DFT results

- NbOsSb (F-43m), (111) surface: r²SCAN (remark: may be polar) surface energy per unit area 1.92 J/m²
- FeAuO2 (P41212): r2SCAN+U ΔH_f -0.92 eV per atom
- rhenium(IV) oxide (ReO₂) (Pbcn): GGA-PBEsol cell volume per atom 10.3 Å3/atom; vs experimental value: volume 10.41 Å³/atom (diffraction)
- orthorhombic lanthanum yttriate: r²SCAN high-frequency relative permittivity 4.25, lowest optical phonon frequency at Γ 64 cm⁻¹, ω_max(Γ) with LO–TO splitting 612 cm⁻¹, mean polar phonon frequency 88 cm⁻¹
- LiAgPbTe₂ (P3m1): r²SCAN calculated band gap E_g 1.29 eV
- wurtzite beryllium sulphide (P6₃mc): r²SCAN electronic part of the relative permittivity at the r²SCAN level 4.95
- ThPt₃Be (P4mm): GGA-PBEsol net magnetization 0.00 μ_B/atom
- Rb₂TlGaSn₄ (Cc), temperature: 600, bands: hse06, carriers: holes, doping: 19: AMSET without the carriers' screening of phonons (r2SCAN's bands fitted to HSE06's, with spin-orbit coupling) thermoelectric power from AMSET for 10¹⁹ holes/cm³ at 600 K 330 μV/K, maximum p-type power factor at 600 K from AMSET 39.1 μW/(cm K²), AMSET best-axis power factor S²σ at optimal hole doping at 600 K 48.2 μW/(cm K²), ratio of the maximum p-type power factor along the best axis to the worst-axis power factor at the same carrier concentration (AMSET, 600 K) 1.8, figure of merit zT at 600 K and optimal hole doping, using an assumed value of κ_l 1.10
- KScO₂ (R3̄m), temperature: 300: Boltzmann equation in PET-MAD, on a structure that the potential relaxed and DFT didn't MLIP-BTE fraction of phonon thermal conductivity arising from intermode tunneling at 300 K 2.45 %, relative weight of the four-phonon channel in the scattering of phonons that carry heat, from MLIP-based Boltzmann transport at 300 K 10.9 %, phonon mean free path at 50% cumulative lattice thermal conductivity at 300 K (BTE, machine-learning potential) 15.5 nm, a-axis lattice thermal conductivity at 300 K (BTE, machine-learned potential) 10.29 W m⁻¹ K⁻¹, b-axis lattice thermal conductivity at 300 K (machine-learned interatomic potential, phonon BTE) 10.29 W m⁻¹ K⁻¹, c-axis κ_lat at 300 K from Boltzmann transport with a machine-learned force field 7.14 W m⁻¹ K⁻¹
- Mg₃PdP₂(100) (P4̄m2): r²SCAN IP 3.11 eV
- Sn16O31 (Fmm2), gap: G0W0, wavelength: 589, thickness: 500: r2SCAN with independent particles and G0W0's gap, at 589 nm n at 589 nm (for ħω < direct E_g) 2.28, Δn at 589 nm (for hν < direct E_g) 0.233
- GaRe₂Se₅ (P1̄): r2SCAN+rVV10 net magnetization 0.00 μ_B/atom
- Ti₄AlSiN₂ (Pmmn): r²SCAN bulk elastic modulus 181 GPa
- LiBaO (P4/nmm): r²SCAN plasma energy (minimum over polarisation directions) 1.02 eV, middle principal plasma frequency normalised by the highest 1, integrated solar absorptance A_sol of an optically flat surface 65 %, visible light transmission (VLT) at 10 nm film thickness 81 %, LSPR quality factor −ε′/ε″ (λ = 633 nm) 0.00, R at 633 nm 10 %
- ZrCr₂(213) (I4₁/amd): r²SCAN WF 3.63 eV
- Nb₃VO₈ (P4̄m2), wavelength: 633, thickness: 10: r²SCAN variation of reflectance R with polarisation at 633 nm 28 points, volume-normalized absorption cross-section of a small spherical particle in water, averaged over λ = 400–700 nm 16.4 μm² per μm³, volume-normalized absorption cross-section of a small spherical particle in water, averaged over λ = 700–1350 nm 14.5 μm² per μm³, ⟨ε_2^inter⟩ (λ = 800–2500 nm) 11.2